DFT results

crystal  space group  case  theory  remark  result  expt.
CaBaTi2O6  P4/mmm  -  PBE0  -  computed E_g 3.94 eV  -
Mg2TiSiO6  #146  -  rigid-ion Morse (force field)  -  VRH shear modulus G 79.06 GPa; aggregate Young's modulus Y (VRH) 206.5 GPa; C11 347.4 GPa; C12 148.1 GPa; C13 80.39 GPa; C33 299.1 GPa  -
Cs4PtPd  #166  -  PBEsol  -  bulk modulus B_0 12 GPa  -
CuAu-ordered InGaP2  P-4m2  +1.5% uniaxial strain along [110]  PBEsol  -  lowest zone-center optical phonon frequency (negative if imaginary) 79.40 cm^-1  -
CsRb5Au2Ge8  #25  -2.4% equibiaxial strain in (001), other strain components zero  PBE0@PBE  doubtful: the step to a band edge, which was taken from another method's bands, may not hold here  computed E_g 1.92 eV  -
WVSeTe3  P3m1  on the lattice of WMoSeTe3  LDA  -  magnetic moment per atom 0.11 μ_B/atom  -
CdSc2O4  Fd-3m  on the lattice of CdIn2O4  PBE  -  computed E_g 2.38 eV  -
Zr3Ag3Sn2  #99  -  LDA  -  average DOS within approximately ±0.2 eV of the Fermi level 0.421 states/eV per atom  -
CdBe2Ge2  #129  -  WC  -  average DOS within approximately ±0.2 eV of the Fermi level 0.206 states/eV per atom  -
Co2Pd4Ge2Si  Pm  -  r2SCAN  -  average DOS within approximately ±0.2 eV of the Fermi level 0.390 states/eV per atom; near-E_F spin polarization -44.47 %; max. atomic spin moment m_s 1.532 μ_B  -
ordered Mg0.2Zn0.8O  #119  -  rigid-ion Morse (force field)  without LO-TO splitting  highest-frequency Γ mode without LO–TO splitting 683 cm^-1  -
Cu2GaScO4  #164  -  PBE+U  -  direction-averaged hole mass m_h (harmonic mean) 2.255 m₀  -
HfNi2  #227  in the HfW2 lattice  PBE  without LO-TO splitting  highest-frequency Γ mode without LO–TO splitting 159 cm^-1  -
LaTeCl  P4/nmm  -3.6% uniaxial strain along [110]  r2SCAN  -  mean lateral strain ε_lat 0.863 %  -
HfNF  #216  -  GW (G0W0 from LDA)  doubtful: the step to a band edge, which was taken from another method's bands, may not hold here  computed E_g (direct) 5.608 eV  -
Li2VP2O8  #9  -  PBE+U  -  lattice constant a 8.926 Å; cell length b 4.819 Å; c 15.64 Å; β (conventional cell) 98.70 deg  -
2H-CuScO2  P63/mmc  -  MACE-MPA-0 (machine-learned potential)  without LO-TO splitting  highest-frequency Γ mode without LO–TO splitting 720 cm^-1  -
CdHgZnS3  #44  -  revPBE  -  computed E_g (direct) 0.918 eV  -
Ti5Mn2Os21  #164  -  PBE  -  V/N 14.3 A^3/atom  -
RuCo2NiSi8  #65  under biaxial strain of +1% in the (001) plane  PET-OMat-S (machine-learned potential)  -  V/N 13.7 A^3/atom  -
HfVO4  #65  +3% equibiaxial strain in (001), other strain components zero  PBEsol  -  average nearest-neighbor distance ⟨d_NN⟩ 1.994 Å; minimum first-shell distance around V 1.977 Å; longest V bond length in the first coordination shell 1.985 Å  -
Sn3S4Se2  -  sheet, +1.5% uniaxial strain in its plane, at right angles to a shortest lattice vector, other dimensions held  PBE+D3  -  computed E_g 1.00 eV  -
TiMo2NiGe8  Pm  -3% biaxial strain in the (010) plane  SCAN  -  computed E_g 0.00 eV  -
Cr2Se3O9  P63/m  -  PBE+U  -  E_f -1.64 eV per atom  -
Ga2AlP3  #36  ordering with Cmc21 symmetry, 56% of pairs unlike  PBEsol  -  computed E_g 1.49 eV  -
CuZn5O6  #156  +1.5% [11-20]/[0001] shear strain  PBEsol  -  magnetic moment per atom 0.03 μ_B/atom  -
W2Mo2S7Se  #6  under uniaxial strain of -2% in the [010] direction  PBE+D3(BJ)  doubtful  electron band mass 0.57 m₀  -
In5GaN6  #25  -  PBE  -  lowest zone-center optical phonon frequency (negative if imaginary) 64.96 cm^-1  -
D0a TaNi3  -  -  PBE  -  lattice constant a 4.250 Å; cell length b 5.115 Å; c 4.553 Å; theoretical density 11.98 g cm⁻³; average nearest-neighbor distance ⟨d_NN⟩ 2.536 Å; minimum first-shell distance around Ta 2.561 Å  a = 4.25, b = 5.114, c = 4.542 Å (diffraction, on the paper's own axes)
KLaNbRuO6  #216  under uniaxial strain of -3% in the [111] direction  r2SCAN  doubtful  magnetic moment per atom 0.10 μ_B/atom  -
SrGeTeS6  #162  -  PBE  -  computed E_g 0.00 eV  -
GaP  #216  in the GaAs lattice  RPBE  -  computed E_g 0.46 eV  unstrained GaP (F-43m): band gap 2.27 eV